Formula; Space group; Case; observed; Method; Remark; Result
β-indium monoselenide; P63/mmc; -; band gap = 1.28 eV; r²SCAN+D3(BJ); -; "calculated widest band gap in the vicinity of the Fermi level 0.902 eV; calculated HOMO-LUMO gap 0.902 eV"
Ba7YAu2Ga2; I4/mmm; close pair; -; DFT (r2SCAN); doubtful; pair binding energy (negative = bound) 0.079 eV
monoclinic RhAsP; P21/c; (0 1 0) facet, 11.8 Å thick layer; -; hybrid DFT (HSE06); -; calculated lowest direct band-gap energy E_dir 0.506 eV
trigonal W2MoSe2Te4; P3m1; point defect Vac_{Te}^0 (site 1 of 4), 36-atom supercell, referenced to the pure elements; -; DFT (LDA); doubtful: it includes the strain energy of another functional's geometry; E_f 2.92 eV
ferberite (FeWO4); P2/c; (001) surface, 7.4 Å film; -; r²SCAN+rVV10; -; maximum atom-resolved spin moment 3.533 Bohr magnetons
monoclinic RuCo2PtAl4; C2/m; point defect Zn_{Co}, sublattice concentration 1/8; -; vdW-DF; -; "mean density of states in a window of roughly ±0.4 eV centred on E_F 0.337 states/eV per atom; electron spin polarization in an energy window around E_F 2.38 %; net μ_spin per cell 1.405 Bohr magnetons; maximum atom-resolved spin moment 0.433 Bohr magnetons"
rhombohedral InGaAl2O6; R3m; point defect Zn_{In}, sublattice concentration 1/4; -; SevenNet-l3i5 (machine-learned potential); -; substitution energy 1.45 eV
cubic U4Re7Si6; Im-3m; point defect Zn_{Si}, sublattice concentration 1/12; -; DFT (r2SCAN); -; "cell length a 8.219 angstrom; average bond length at the dopant site (5 nearest neighbors) 2.650 angstrom; change in average atomic volume 0.146 %"
tetragonal CaCo4P2; P42/mnm; point defect Y_{Ca}, sublattice concentration 1/4; -; TM; doubtful: it includes the strain energy of another functional's geometry; substitution energy -1.28 eV
rhombohedral FePt2Au; R-3m; -; -; DFT (PBEsol); -; formation enthalpy -0.08 eV atom⁻¹
orthorhombic Ti4Al3; Cmmm; point defect Zn_{Al}, sublattice concentration 1/12; -; DFT (r2SCAN); -; "cell length a 5.129 angstrom; lattice parameter b 8.899 angstrom; unit cell dimension c 4.932 angstrom; average bond length at the dopant site (12 nearest neighbors) 2.770 angstrom; change in average atomic volume -0.525 %"
ZnHfN2; I-42d; (110) surface, 5.0 Å film; -; r²SCAN+D3(BJ)+SOC; doubtful: it includes the strain energy of another functional's geometry; surface energy γ 2.01 J/m^2